Calculated properties

Be2As2O7 (space group #8); HSE06 hybrid DFT; calculated direct gap Eg^dir: 4.73 eV
potassium silver selenide KAgSe (space group #139); DFT (PBE); enthalpy of formation: -0.68 eV/atom
Ba2AsH (space group #129); r2SCAN+rVV10; enthalpy of formation: -1.10 eV/atom
samarium gold germanide SmAu2Ge2 (space group #139); r2SCAN, from the Fermi surface; directionally averaged Drude plasma energy: 5.19 eV
lithium palladium hydride LiPdH (space group #123); r2SCAN meta-GGA; magnetic moment: 0.00 μ_B/atom
ReNbO5Cl2 (space group #1); r2SCAN+rVV10; enthalpy of formation: -1.89 eV/atom
rubidium iron copper arsenide RbFeCuAs2 (space group #119); r2SCAN meta-GGA; bulk elastic modulus: 35 GPa
AcFrSiS4 (space group #19); HSEsol; magnetic moment: 0.00 μ_B/atom
Li2MgSn (space group Fm-3m); r2SCAN meta-GGA; average volume per atom: 18.3 A^3/atom
AlBe4PS4 (space group #4); DFT (PBE); calculated density: 2.34 g/cm^3; energy relative to the most stable decomposition products: 57 meV/atom; cohesive energy per atom: 4.33 eV/atom
LiCoSbO4 (space group Imma); r2SCAN+U; max. atomic moment: 2.51 Bohr magnetons; volume magnetization μ0M: 0.00 T; energy change from FM to the most stable non-FM ordering: -10 meV per magnetic atom
KSbF6 (space group #148); r2SCAN meta-GGA; average volume per atom: 14.9 A^3/atom
gallium telluride Ga2Te5 (space group #87); r2SCAN+D4; calculated density: 5.80 g/cm^3; energy relative to the most stable decomposition products: -11 meV/atom; vs observed: density 5.85 g/cm³ (tetragonal, single crystal, directly measured density)
LiIO3 (space group #173); r2SCAN meta-GGA; ion-clamped dielectric constant (r²SCAN): 3.43; vs observed: electronic permittivity 3.61 (in the basal plane, measured optical dielectric tensor)
Mn-Ru-Pd compound Mn2RuPd (space group #225); r2SCAN meta-GGA; calculated density: 9.30 g/cm^3; cohesive energy per atom: 4.43 eV/atom; DOS at the Fermi level: 0.96 per eV per atom
LuSb3O8 (space group #5); r2SCAN+rVV10; calculated density: 7.44 g/cm^3; energy relative to the most stable decomposition products: 54 meV/atom; cohesive energy per atom: 5.05 eV/atom
Cs2NiCl6 (space group Fm-3m); DFT (PBE); enthalpy of formation: -1.23 eV/atom
lutetium gallium aluminum oxide Lu2GaAlO6 (space group #14); a calculation of Eu²⁺'s light (r2SCAN+U ΔSCF and a learned potential's force constants); Eu²⁺ emission bandwidth at 300 K: 418 meV
yttrium nickel germanide YNiGe (space group #62); r2SCAN meta-GGA; calculated density: 6.92 g/cm^3; energy relative to the most stable decomposition products: -35 meV/atom; cohesive energy per atom: 5.05 eV/atom; DOS at the Fermi level: 0.54 per eV per atom
cesium iron palladium arsenide CsFePd3As2 (space group #139); r2SCAN meta-GGA; max. atomic moment: 2.91 Bohr magnetons; volume magnetization μ0M: 0.00 T; unsigned degree of spin polarisation at EF: 0.0 %; energy change from FM to the most stable non-FM ordering: -352 meV per magnetic atom
Li-Ca-Ga compound LiCa2Ga (space group #51); r2SCAN meta-GGA; enthalpy of formation: -0.23 eV/atom
magnesium cobalt germanide Mg3Co4Ge4 (space group #139); r2SCAN meta-GGA; average volume per atom: 15.0 A^3/atom
sodium manganese sulfide NaMnS2 (space group #122); r2SCAN meta-GGA; max. atomic moment: 3.41 Bohr magnetons; volume magnetization μ0M: 0.00 T; energy change from FM to the most stable non-FM ordering: -34.2 meV per magnetic atom
sodium tantalum sulfide Na3TaS4 (space group #217); r2SCAN meta-GGA; average volume per atom: 22.9 A^3/atom
titanium oxide Ti3O4 (space group #220); DFT (PBE); magnetic moment: 0.00 μ_B/atom
Cs2AgAuO2 (space group Imm2); r2SCAN meta-GGA; magnetic moment: 0.00 μ_B/atom
Pd2Ta4O13 (space group P-1); r2SCAN meta-GGA; calculated density: 6.82 g/cm^3; energy relative to the most stable decomposition products: 162 meV/atom; cohesive energy per atom: 6.30 eV/atom; DOS at the Fermi level: 0.31 per eV per atom
Cs2NaGaH6 (space group Fm-3m); DFT (PBEsol); average volume per atom: 15.1 A^3/atom
HfMoO7Te (space group #143); r2SCAN+D4; calculated Eg: 4.38 eV
C5H4Se3 (space group #36); r2SCAN+D4; calculated density: 2.77 g/cm^3; energy relative to the most stable decomposition products: 249 meV/atom
lithium nickel osmium oxide LiNi2OsO6 (space group #31); a learned potential, which relaxed it where DFT didn't; V (MLIP-relaxed): 9.99 A^3/atom; MLIP formation energy of the MLIP-relaxed structure: -1.235 eV/atom; E_hull (ML potential only, no DFT relaxation): 49 meV/atom
FeZnOCl3 (space group #4); r2SCAN+U+rVV10; average volume per atom: 23.1 A^3/atom